How well do first-principles methods describe ZrNbP (Pnma)?

Volume: calculated: PBE 17.14 Å³/atom; SevenNet-0 (machine-learned potential) 17.26 Å³/atom; SevenNet-l3i5 (machine-learned potential) 17.72 Å³/atom; PBEsol 16.6 Å³/atom; PET-MAD-S 1.6 (machine-learned potential) 17.15 Å³/atom; r²SCAN 17.09 Å³/atom | lab: 17.08 Å³/atom (diffraction)